formula; symmetry; case; functional; remark; result; experiment
monoclinic Au2NaLa3O6; C2/m; -; MACE-MPA-0 (machine-learned potential); -; "isotropic shear modulus μ (Hill approximation) 26.83 GPa; isotropic Young's modulus in the Voigt–Reuss–Hill (VRH) scheme 72.22 GPa; isotropic Poisson ratio (VRH) 0.346; speed of sound (longitudinal, polycrystalline) 4.189 km s⁻¹; shear sound speed (polycrystalline) 2.034 km s⁻¹; Debye temperature Θ_D from the average sound velocity 251.4 K"; -
SrCaF4; R-3m; +3% biaxial strain in the (0001) plane, other dimensions held; GGA-PBEsol; without LO-TO splitting; highest-frequency Γ mode without LO–TO splitting 306 cm-1; -
hexagonal Sn2V; P6422; -; GGA-PBEsol; -; atomic volume 19.1 Å^3/atom; Sn2V (Fddd): volume = 20.24 Å³/atom (diffraction)
hcp Ni; -; -; r2SCAN+rVV10; -; "isotropic Poisson ratio (VRH) 0.314; speed of sound (longitudinal, polycrystalline) 6.073 km s⁻¹; shear sound speed (polycrystalline) 3.161 km s⁻¹; Debye temperature Θ_D from the average sound velocity 481.6 K"; "Ni (Fm-3m): Poisson's ratio = 0.31 (polycrystal, 295 K), longitudinal speed of sound = 5.63 km/s (293 K, isotropic solid), transverse speed of sound = 3 km/s (approximate); Ni (phase not stated): Debye temperature = 456 K (1 to 19 K, calorimetric, low-temperature limit)"
trigonal InB2N3; P3m1; -; GGA-PBE; -; heat of formation -0.04 eV atom⁻¹; -
orthorhombic Al8Ni3Ti; C222; -; PET-OMat-S (machine-learned potential); -; heat of formation -0.26 eV atom⁻¹; -
tetragonal Ti2SnBa3O9; P4/mmm; biaxial ε_∥ = +0.5%, (100) plane; rigid-ion Morse (force field); -; atomic volume 13.3 Å^3/atom; -
trigonal Nb6Zr2C3N5; P3m1; biaxial ε_∥ = -3%, (0001) plane; GGA-PBE; -; "density of states within about 0.4 eV of the Fermi energy 0.488 states/eV per atom; average in-plane normal stress (+ tensile, − compressive) -16.67 GPa"; -
monoclinic W3NbS7Se; Pm; uniaxial [100] strain of +2%; r2SCAN meta-GGA; -; calculated band gap 0.00 eV; -
KInTe2; I4/mcm; on the lattice of TlInTe2; HSE06@PBE; -; calculated band gap 1.70 eV; -
cubic BaSnO3; Pm-3m; -; DFT-LDA; -; "isotropic shear modulus μ (Hill approximation) 103.6 GPa; isotropic Young's modulus in the Voigt–Reuss–Hill (VRH) scheme 256.8 GPa; elastic modulus C11 307.2 GPa; elastic modulus C12 92.90 GPa; elastic modulus C44 101.2 GPa; isotropic Poisson ratio (VRH) 0.240"; shear modulus = 99.9 GPa (cubic, ceramic, 298 K, about 95% dense), Young's modulus = 244 GPa (powder, ultrasonic pulse-echo), Poisson's ratio = 0.221 (polycrystal, 95% dense, ultrasonic pulse-echo)
TiPtSe4; P2/m; -; GGA-PBE; doubtful: it includes the strain energy of another functional's geometry; heat of formation -0.66 eV atom⁻¹; -
B1 MgO; -; biaxial ε_∥ = +1%, (001) plane; r2SCAN meta-GGA; -; atomic volume 9.4 Å^3/atom; unstrained MgO (Fm-3m): volume = 9.35 Å³/atom (300 K, diffraction)
hexagonal La2O3; P-3m1; -; GGA-PBEsol; -; bulk modulus B 124 GPa; bulk modulus = 113 GPa (A-type hexagonal)
orthorhombic SnOsO; Pmn21; biaxial ε_∥ = +1.2%, (001) plane; GGA-PBEsol; -; "a 2.929 Å; cell length b 5.199 Å; c 6.100 Å; density ρ 11.62 g/cm³; average nearest-neighbor distance ⟨d_NN⟩ 2.129 Å; shortest O–neighbor distance in the first coordination shell 2.073 Å"; -
hexagonal Tl2Ba; P63/mmc; biaxial ε_∥ = +0.5%, (0001) plane; GGA-PBE; doubtful; density of states within about 0.2 eV of the Fermi energy 0.179 states/eV per atom; -